Computed values

## SnN2Te2 (C2/m)
r2SCAN+rVV10 results
volume per atom: 30.1 Å³/atom

## SrNiCu2 (R3m)
r²SCAN results
volume per atom: 19.1 Å³/atom

## C12H16Cl4N2O6Pt (P-1)
r2SCAN+rVV10 results
volume per atom: 10.8 Å³/atom
lab value: volume 11.36 Å³/atom (173 K, diffraction)

## Pt2Bi3Te (P-3m1)
r2SCAN+rVV10 results
volume per atom: 26.4 Å³/atom